Computed values

Within optB88-vdW//rev-vdW-DF2, the TaN(101̄1) surface reaction TaCl₄* → TaCl₃* + Cl* (ε phase, N-terminated slab) (remark: the same calculation in rev-vdW-DF2 missed its lab check) is found to have a forward activation barrier from the adsorbed reactant of 0.19 eV.

Within ωB97M-V//r2SCAN+rVV10, SiCl₄ adsorption on clean P4_2/mnm TiO₂(110) (coverage 0.87 per nm², reacted: split into SiCl3 (on O and Ti) and Cl (on Ti), 1 Si-Cl bond opened) (remark: not checked against measurements; depends on the slab's thickness; other products may be lower) is found to have a reactive adsorption energy from the gas (negative if exothermic) of -2.16 eV.

A surface Ru atom (bonded to 6 Al and 4 Ru, and to Cl of the adsorbate; 0.1 Å above the adsorbate-free surface's top heavy atom; one of 2 alike) beside reacted SiH2Cl2 (split into ClSi (on Ru), 2 × H (on Ru) and Cl (on Al and Ru)) on bare RuAl (110) substrate (coverage 1.00 per nm²) was studied in PBEsol ΔSCF on r2SCAN+rVV10 geometries (remark: its lab check passed, but had no case like this; its calibration, in a metal, may not carry over; other products may be lower), where its Ru 3d5/2 binding energy (referenced to the Fermi level, calibrated to one measured line) equals 278.70 eV.

gaseous WMe5⁺ (singlet, cation of: pentamethyltungsten) was studied in ωB97X-D3(BJ), where its q_Hirshfeld(W) equals 0.78 e, its min. Hirshfeld charge per Me ligand equals 0.04 e and its most positive net charge on a single CH3 ligand from Hirshfeld population analysis equals 0.05 e.

The Al–Co complex (Al_Si–Coᵢ) in Si (charge 0, spin 1, about C3v symmetry, nucleus: Si with 4 Si at 2.34 to 2.39 Å and 1 Co at 2.47 Å, 2.47 Å from the atom with the most spin, mean of 3 alike) was studied in PBEsol on HSE06 geometries (remark: the isotropic part lacks core polarization), where its ²⁹Si Fermi contact term equals -1.87 MHz and its silicon-29 dipolar hyperfine coupling constant (A∥ − A_iso)/2 equals 1.14 MHz.

The reaction O-H* + Ru(EtCp)2 → O-Ru(EtCp)* + EtCpH (Ru(EtCp)2 = bis(ethylcyclopentadienyl)ruthenium) at a full inhibitor layer of 3-hexyne (bound by hexyne + H* → C6H11*; 2.5 per nm²) on a-HfO₂ with a surface OH coverage of 6.7 per nm² (1.19 nm² cell, gas at 10 Pa) was studied in transition-state theory on HSE06-D3(BJ)//r2SCAN+rVV10 (remark: not checked against measurements; from a constrained structure, not a true saddle; one patch of a glass that a learned potential made; with estimated vibrations), where its log10(r_net / s⁻¹) per site at 150 °C, competing reactions neglected equals -28.5, its log10(r_net / s⁻¹) per site at 250 °C, competing reactions neglected equals -23.4 and its log10(r_net / s⁻¹) per site at 350 °C, competing reactions neglected equals -19.9.

Within DFT (r2SCAN), a vacancy of O next to a vacancy of Si in alpha-quartz SiO2 [P3221] (net spin 0 μB at charge 0 and 1 μB at charge -1, in a metastable form at charge -1) (remark: a lower electronic state was found; the carrier changes its orbital on the way; one vibration describes it poorly; from an extrapolated curve; such barriers missed their lab check, and real ones can be far lower) is found to have a classical barrier for electron capture at charge state 0 (configuration-coordinate diagram) of 0.00 eV.

the gas-phase reaction GaF3 → GaF2 + F was studied in a collision-limit estimate on PBE0-D3(BJ) (remark: not checked against measurements), where its log10 k∞ (s⁻¹), upper bound, 200 °C equals -35.8, its log10 k∞ (s⁻¹), upper bound, 300 °C equals -26.5 and its log10 k∞ (s⁻¹), upper bound, 400 °C equals -20.0.

The reaction Si-O + HCl → Si-Cl + H-O of one molecule with one Si-O bond in glassy phosphosilicate network of composition Si₃₂P₄O₇₄ with 0.125 P atoms per Si (at one 1.63 Å bond picked for a low product, with the attacked Si bonded to 4 O, and the leaving O to 2 Si at an angle of 137° to the bond) was studied in r2SCAN on r2SCAN+rVV10 geometries (remark: the same calculation in r2SCAN+rVV10 missed its lab check on reaction energies; the glass is a bond-switching model), where its ΔE_rxn (vs. free molecule + empty glass, negative = favourable) equals -0.02 eV.

Within harmonic transition-state theory on optB88-vdW//rev-vdW-DF2, the elementary step SiBr* + H* → HBr* + Si* on tetragonal MoSi₂(112) with Si termination (remark: the same calculation in rev-vdW-DF2 missed its lab check on barriers; the surface itself rearranges) is found to have a lg(kf/s⁻¹) at 200 °C, site-normalised, unit coverages of -0.4, a lg(kf/s⁻¹) at 300 °C, site-normalised, unit coverages of 2.0 and a lg(kf/s⁻¹) at 400 °C, site-normalised, unit coverages of 3.6.

A Ga atom (bonded to 4 O; 3.76 Å from the defect) at an O vacancy holding one H (charge +1; as H on metal; the missing O was bonded to 2 In and 2 Zn; nearest metals In at 2.0 Å, Zn at 2.2 Å, In at 2.3 Å, Zn at 2.6 Å and In at 3.4 Å) in non-crystalline In–Ga–Zn oxide with [In]:[Ga]:[Zn] = 4:2:3 was studied in DFT (r2SCAN) (remark: not checked against measurements; a learned potential made the glass; without the cell's charged background, about 0.2 eV higher per unit of positive charge; with the core hole its sign may differ), where its initial-state chemical shift of the Ga 1s binding energy from its mean in the defect-free film equals -0.28 eV and its initial-state ΔBE(Ga 1s) vs. the same atom without the defect equals 0.07 eV.

Al-doped anatase TiO₂ with 4 Al substituting for Ti and 2 oxygen vacancies per 8 formula units (lowest arrangement found, stress-free, space group P1, the ideal anatase cell's axes a ≤ b, single domain at 0 K and fixed strain) was studied in r2SCAN+rVV10 with PBEsol's Born charges and ε∞ (remark: this method missed its lab check; the anatase cell is probably only metastable; the anatase cell is partly reconstructed), where its mean static dielectric constant ε0 equals 16.2, its a-axis static dielectric constant equals 11.6, its static relative permittivity along the b axis equals 20.2 and its zero-frequency relative permittivity for E ∥ c equals 16.8.

OH adsorbed on the clean AlN(101̄0) surface (coverage 1.08 per nm², intact) was studied in r2SCAN+rVV10, where its shortest O-Al bond length between adsorbate and surface equals 1.72 Å and its largest adsorption-induced change in O-H bond length equals -0.013 Å.

the equilibrium [FeCl₂(H₂O)₄](aq) + Cl⁻(aq) ⇌ [FeCl₃(H₂O)₃]⁻(aq) + H₂O was studied in PBE0-D3(BJ)/SMD//B3LYP-D4 with 12 explicit outer waters (remark: the same calculation in ωB97M-V/SMD missed its lab check; the method's mean absolute error on like measurements is 2.2 log units), where its common logarithm of the equilibrium binding constant at 25 °C equals -2.1.

Within DFT-PBEsol, the band of the O-H stretch of OH bonded to two Al (the higher in wavenumber of 2 such; 2 modes per cell) at the reacting site before the step O-H* + O-HfCl3* → (O)2HfCl2* + HCl (earlier: HfCl4 binds at O-H and loses Cl as HCl) on hydroxylated alpha-Al₂O₃ (0001) carrying 15.3 × 10¹⁴ bridging OH/cm² (1.4 nm² cell) (remark: such values missed their lab check in r2SCAN+rVV10) is found to have a mean harmonic wavenumber weighted by IR intensity of 3756 cm-1.

Within r2SCAN + SOC, rhombohedral LuMo₆S₈ [R3̄] (r2SCAN structure) is found to have an areal ballistic conductance for transport normal to the (0001) plane of 0.252 ×10¹⁵ S/m², an areal ballistic conductance for transport normal to the (101̄0) plane of 0.0907 ×10¹⁵ S/m², an areal ballistic conductance for transport normal to the (112̄0) plane of 0.0907 ×10¹⁵ S/m² and an areal ballistic conductance for transport normal to the (101̄1) plane of 0.164 ×10¹⁵ S/m².

Within HSE06 ΔSCF on r2SCAN+rVV10 geometries, an N atom (in C6H18HfN3; bonded to 2 C and Hf, and to Zr of the surface; one of 2 alike) of the adsorbed product of the step O-H* + Hf(NMe2)4 → O-Hf(NMe2)3* + HNMe2 on (1̄11)-oriented monoclinic ZrO₂ after surface hydroxylation (4.5 × 10¹⁴ OH/cm² in bridging sites) (coverage 0.75 per nm²) (remark: not checked against measurements; the product may have lower forms) is found to have a ΔEB(N 1s) vs. N bonded to 2 C and 1 Hf in Hf(NMe2)4(g) of -0.25 eV.

InMe3 adsorbed on bare Mo(110) (coverage 0.89 per nm², reacted: split into InCH3 (on Mo) and 2 × CH3 (on Mo), 2 In-C bonds opened) was studied in r2SCAN+rVV10 (remark: this method missed its lab check; other products may be lower), where its reactive adsorption energy from the gas (negative if exothermic) equals -4.39 eV.

Cd-doped wurtzite ZnO with Cd on 50% of cation sites (stress-free, one quasi-random Zn24Cd24O48 cell, single domain) was studied in r2SCAN+rVV10 (remark: this method missed its lab check; the gap is narrow, which makes responses unsure), where its d33 equals 31.7 pm/V, its d31 equals -14.2 pm/V, its d15 equals -22.5 pm/V and its effective d33,f of a film clamped by its substrate, along c equals 11.16 pm/V.

A top Hf atom (originally bonded to 6 F) carrying 4 CH3 (the surface has 4 F fewer) on (100) HfF₄ (1.52 nm² cell) was studied in r2SCAN+rVV10, where its Bader charge of the Hf atom equals 2.51 e, its total Bader charge of the ligands equals -2.06 e, its Δz(Hf), outward positive equals 0.58 Å, its shortest Hf–surface bond length equals 2.06 Å and its residual coordination number of the Hf atom to the surface equals 3.

Within LAK on r2SCAN geometries, an In atom (neighbours O at 2.07, 2.07, 2.08, 2.17 and 2.38 Å; nearest metal In at 3.20 Å; 3.88 Å from the defect) at interstitial H (charge 0; as H on metal; nearest metals Zn at 1.7 Å, Zn at 2.0 Å, Ga at 2.7 Å, Zn at 2.9 Å and In at 3.2 Å) in amorphous-phase InGaZnO₄ (remark: a learned potential made the glass; the isotropic part lacks core polarization; this form is never the stable one in HSE06) is found to have a ¹¹⁵In isotropic hyperfine coupling constant of -38.3 MHz, a smallest-magnitude principal value of the ¹¹⁵In hyperfine tensor of -36.9 MHz, an intermediate-magnitude principal value of the ¹¹⁵In hyperfine tensor of -38.2 MHz and an A_max(¹¹⁵In) (hyperfine principal value of largest magnitude) of -39.8 MHz.

Within r2SCAN+rVV10//rev-vdW-DF2, Co(cyclo[CCHCHCHCH])(CO)2 adsorbed on Co/Si-terminated CoSi(100) (remark: the same calculation in rev-vdW-DF2 missed its lab check; the energy of spin polarization is rev-vdW-DF2's; some starts fell apart, so it may be short-lived; the slab's lower magnetic state isn't used) is found to have an E_f (vs. Co(s), CH₄(g), H₂O(g), H₂(g)) of 8.70 eV.

Within RPBE//rev-vdW-DF2, the reaction Ir(CH2CHCH2)3* → Ir(CH2CHCH2)2(CH2CHCH)* + H* on Al/Ir-terminated IrAl(110) (remark: this method puts whole depositions too far uphill) is found to have a reaction energy for separately adsorbed reactants and products of -1.51 eV.

The (101̄0) surface of hexagonal TaSi₂ [P6₄22] (outer planes as cut: Ta2/Si/Si2/Ta at depths of 0.0/0.8/1.4/2.1 Å) was studied in RPBE//rev-vdW-DF2 (remark: not checked against measurements), where its work function φ equals 3.86 eV. Measurements on TaSi2 (P6422) find a work function of 4.75 eV.